{"formula": "α-GeSe", "sg": "Pnma", "xc": "HSE06", "computed VBM–CBM gap [eV]": 1.36, "observed": "band gap 1.2 eV (optical)"}
{"formula": "CaLaPd2Ga2", "sg": "P-3m1, trigonal", "xc": "r2SCAN", "minimum palladium–gallium bond distance d_min [Å]": 2.56, "minimum calcium–gallium bond distance d_min [Å]": 3.15, "minimum lanthanum–palladium bond distance d_min [Å]": 3.25}